Simulation summary

When hexagonal MnAgGa (P6<sub>3</sub>/mmc, #194) is calculated with HSE06, the magnetic moment per atom is 1.43 Bohr magnetons per atom. We ran LDA on cubic MnFe<sub>2</sub>Si (Fm-3m, #225) (+1.5% uniaxial strain along [001]) and found that its magnetic moment per atom is 0.75 Bohr magnetons per atom. As measured, unstrained MnFe2Si (Fm-3m) has a saturation moment per atom of 0.575 μB (saturation magnetization). When orthorhombic TiAg (Pmma, #51) is calculated with LDA, the magnetic moment per atom is 0.22 Bohr magnetons per atom. We ran r²SCAN+rVV10 on orthorhombic NiCu (Amm2, #38) and found that its magnetic moment per atom is 0.20 Bohr magnetons per atom. When trigonal Ti<sub>2</sub>Ru (P-3m1, #164) is calculated with r²SCAN+rVV10, the magnetic moment per atom is 0.41 Bohr magnetons per atom. We ran HSE06 on tetragonal Y<sub>3</sub>Co<sub>2</sub>Ga (P4/mmm, #123) (-2.25% biaxial strain in the (001) plane, other dimensions held) (remark: doubtful) and found that its magnetic moment per atom is 0.23 Bohr magnetons per atom. When tetragonal GdFe<sub>2</sub>Si<sub>2</sub> (I4/mmm, #139) is calculated with mBEEF, the magnetic moment per atom is 0.27 Bohr magnetons per atom. We ran r²SCAN+rVV10 on NiMoO3 (R-3) (-1% biaxial strain in the (0001) plane) and found that its magnetic moment per atom is 0.21 Bohr magnetons per atom. We ran LDA on ZrNi2In (Fm-3m) (on the lattice of TiNi2In) and found that its magnetic moment per atom is 0.00 Bohr magnetons per atom. We ran rVV10 on CaReBr5Cl (P1) (remark: not the ground state) and found that its magnetic moment per atom is 0.38 Bohr magnetons per atom. We ran r²SCAN+rVV10 on trigonal MnRu<sub>3</sub>Ga<sub>2</sub> (P-3m1, #164) and found that its magnetic moment per atom is 0.40 Bohr magnetons per atom. When SrTiF5 (C2/c) (at 6 GPa) is calculated with r²SCAN+D3(BJ), the magnetic moment per atom is 0.14 Bohr magnetons per atom. We ran r2SCAN on trigonal Fe<sub>3</sub>MoAl<sub>2</sub> (P3m1, #156) and found that its magnetic moment per atom is 1.13 Bohr magnetons per atom. When tetragonal Rh<sub>6</sub>CuNiAl<sub>4</sub> (I4/mmm, #139) (-1.5% biaxial strain in the (100) plane) is calculated with r2SCAN, the magnetic moment per atom is 0.16 Bohr magnetons per atom. We ran AM05 on cubic MnRhPtZn (F-43m, #216) and found that its magnetic moment per atom is 1.05 Bohr magnetons per atom. We ran LDA on kagome iron germanide and found that its magnetic moment per atom is 0.58 Bohr magnetons per atom. Experiment gives FeGe (B20, P213) a saturation moment per atom of 0.5 μB (bulk, field-saturated helimagnet). We ran PBEsol on Er4Au3Li (P4/mmm) (remark: not the ground state) and found that its magnetic moment per atom is 1.26 Bohr magnetons per atom. When cubic RhNiP (F-43m, #216) (on the lattice of CuNiP) is calculated with r2SCAN, the magnetic moment per atom is 0.00 Bohr magnetons per atom. We ran HSEsol on tetragonal Fe<sub>8</sub>Co<sub>2</sub>InSn (I4/mmm, #139) and found that its magnetic moment per atom is 2.27 Bohr magnetons per atom. When ω-iron is calculated with HSE06, the magnetic moment per atom is 3.04 Bohr magnetons per atom. When Fe (bcc, Im-3m) is measured, the saturation moment per atom is 2.2 μB. We ran PBEsol+SOC on tetragonal MgLaMn<sub>2</sub>Al (I-4m2, #119) and found that its magnetic moment per atom is 0.42 Bohr magnetons per atom. When YMn₂GeSi (I4mm, #107) is calculated with PBEsol+SOC, the magnetic moment per atom is 0.71 Bohr magnetons per atom. When Mo2Mn3Si (R-3m) is calculated with PBEsol+SOC, the magnetic moment per atom is 0.67 Bohr magnetons per atom. When tetragonal Tl<sub>2</sub>MnSnS<sub>4</sub> (I-42m, #121) is calculated with PBEsol, the magnetic moment per atom is 0.00 Bohr magnetons per atom. When Nb2Co (I4/mmm) is calculated with LDA, the magnetic moment per atom is 0.08 Bohr magnetons per atom. We ran LDA on Fe8Ga2AlZn (P-1) and found that its magnetic moment per atom is 1.54 Bohr magnetons per atom. When trigonal Fe<sub>3</sub>Co<sub>4</sub>Ge<sub>2</sub> (P-3m1, #164) is calculated with r2SCAN, the magnetic moment per atom is 1.60 Bohr magnetons per atom. When orthorhombic iron monoaluminide (Imma, #74) (+1% biaxial strain in the (001) plane) is calculated with MS-PBEl (remark: doubtful: it relaxed to a cell whose proportions differ from the given one's by over 8%), the magnetic moment per atom is 0.99 Bohr magnetons per atom. We ran r²SCAN+rVV10 on TiCoGe (P-62m) (-1.2% uniaxial strain along [11-20]) and found that its magnetic moment per atom is 0.17 Bohr magnetons per atom. When monoclinic MoTlOCl<sub>4</sub> (C2, #5) (+0.75% biaxial strain in the (100) plane) is calculated with r2SCAN, the magnetic moment per atom is 0.14 Bohr magnetons per atom. We ran PBEsol+SOC on monoclinic Mn<sub>2</sub>ReFeB<sub>4</sub> (Pm, #6) and found that its magnetic moment per atom is 0.73 Bohr magnetons per atom. When MnAsS4 (C2/m) is calculated with r²SCAN+rVV10+SOC, the magnetic moment per atom is 0.38 Bohr magnetons per atom.